DFT results

When DyMn2SiC (Cmcm) is calculated with r2SCAN, by a search for non-collinear orders (remark: 4f moments left out), the net magnetic moment (non-collinear calculation) is 0.00 μB per formula unit. We ran r2SCAN+U on Fe2SiO4 spinel and found that its shear modulus is 66 GPa and its elastic modulus is 178 GPa. In the lab, it shows a shear modulus of 73.6 GPa (ultrasonic interferometry). In the lab, Fe2SiO4 (Pnma) shows a Young's modulus of 141 GPa (296 K, from the bulk modulus and Poisson's ratio measured by Chung). When AgHg2BSe4 (Pmn21) is calculated with r2SCAN+rVV10, the bulk modulus K is 57 GPa. We ran G0W0@r2SCAN, before the exciton on Sc3RhO6 (R-3) and found that its one-shot GW bandgap before subtracting the exciton binding energy is 3.84 eV. When LaZnAl (C2/m) is calculated with DFT (r2SCAN), the bulk modulus K is 56 GPa. When MgAuGa (P-62m) is calculated with DFT (r2SCAN), the shear modulus is 36 GPa and the elastic modulus is 94 GPa. When Al27AsP26 (F-43m) is calculated with B3LYP, the computed band gap with SOC is 2.94 eV, the ρ_calc is 2.35 g/cm3 and the energy relative to the most stable decomposition products is 2 meV/atom. We ran DFT (r2SCAN) on the HfIn(101) surface (P4/mmm) and found that its surface energy σ is 1.33 J/m2. We ran DFT (r2SCAN) on the (102) surface of TiRhSi (Pnma) and found that its surface energy σ is 2.42 J/m2. When Y2CS (R-3m) is calculated with r2SCAN+rVV10, the ρ_calc is 4.87 g/cm3, the energy relative to the most stable decomposition products is -46 meV/atom and the cohesive energy per atom is 6.44 eV atom⁻¹. When CuCo4GaO8 (F-43m) is calculated with DFT (r2SCAN), the ρ_calc is 6.36 g/cm3, the energy relative to the most stable decomposition products is -6 meV/atom and the cohesive energy per atom is 4.87 eV atom⁻¹. We ran DFT (r2SCAN) on Ga2Ti5N3 (R-3m) and found that its elongation of the Wulff polyhedron is 1.43, its flatness of the Wulff polyhedron is 1, its Wulff area ratio A_{hkl}/A_total for the dominant form is 45 %, its Wulff-averaged surface energy is 1.924 J/m2, its formation energy of a 5 nm nanoparticle is -1.251 eV atom⁻¹ and its equilibrium crystal shape (ECS) sphericity Ψ is 0.91. When Li2CdSnSe4 (Pna21) is calculated with RPBE (remark: relaxed again to a volume 10% larger than its try's), the energy of hydrogen adsorption with the revised Perdew–Burke–Ernzerhof (RPBE) functional is 0.76 eV. When Ca2V2O7 (P-1) is calculated with derived from HSE06, and from the study of self-trapping (r2SCAN, with the carrier's self-interaction removed), with any spin-orbit correction, the computed bandgap with any SOC correction, minus the depth of the electron polaron level is 2.76 eV. We ran DFT (r2SCAN) on the delta-Ni5Ga3(110) surface (no spin) and found that its WF is 4.73 eV. We ran DFT (r2SCAN) on Ta2NbAlB8 (P6/mmm) and found that its formation enthalpy is -0.54 eV atom⁻¹. We ran DFT (r2SCAN) on Lu2MoO6 (C2/c) and found that its computed Eg^dir is 2.05 eV. When Zr3O4Te2 (I4/mmm) is calculated with DFT (r2SCAN), the ρ_calc is 6.29 g/cm3, the energy relative to the most stable decomposition products is 44 meV/atom and the cohesive energy per atom is 6.46 eV atom⁻¹. When ε-Cu3Sn (Pmmn) is calculated with r2SCAN, Reuss's bound at 300 K, the r2SCAN-calculated K_Reuss at room temperature is 111.9 GPa. Experiment gives it a bulk modulus of 113.8 GPa (ultrasonic pulse-echo). We ran DFT (r2SCAN) on W2AlSi3 (P4mm) and found that its V/N is 13.8 Å³/atom. We ran DFT (r2SCAN) on La4Ti5Si4O22 (C2/m) and found that its shear modulus is 77 GPa and its elastic modulus is 199 GPa. We ran DFT (r2SCAN) on the HfZn8Si7Sb16(001) surface (I-4) (remark: may be polar) and found that its surface energy σ is 0.68 J/m2. When La11ScIn8Ga12O48 (C2) is calculated with r2SCANh, the V/N is 13.4 Å³/atom. When Ca8BiMo15O32 (C2/m) is calculated with r2SCAN+U, the formation enthalpy is -2.31 eV atom⁻¹. We ran DFT (r2SCAN) on the wurtzite ZnTe(10-10) surface (P63mc) and found that its surface energy σ is 0.28 J/m2. Measurements on ZnTe (F-43m) find a surface energy of 0.56 J/m² ((110) face, fracture energy, fracture experiments). We ran revTPSS on TaNbC (P3m1) and found that its formation enthalpy is -0.62 eV atom⁻¹. When TiVO3 (R3c) is calculated with DFT (r2SCAN), the V/N is 10.2 Å³/atom. When AsTe2 (C2/m) is calculated with r2SCAN+D4, the net spin moment is 0.00 Bohr magnetons per atom. We ran r2SCAN+rVV10 on K2ThO3 (C2/c) and found that its V/N is 18.3 Å³/atom. We ran hybrid DFT (HSE06) on ordered Cd0.75Zn0.25Se (P-43m) and found that its formation enthalpy is -0.78 eV atom⁻¹. We ran a search for surface states (r2SCAN) on CuGa2AsTe2 (I-4m2) (remark: a narrow gap among heavy atoms, without spin-orbit coupling) and found that its computed extent of unoccupied surface states into the band gap is 0.00 eV, its computed energy by which filled surface states extend into the bandgap is 0.00 eV and its computed total in-gap energy width of surface states is 0.00 eV. When BaBe2Si2O7 (Pmn21) is calculated with r2SCAN0, the formation enthalpy is -3.22 eV atom⁻¹.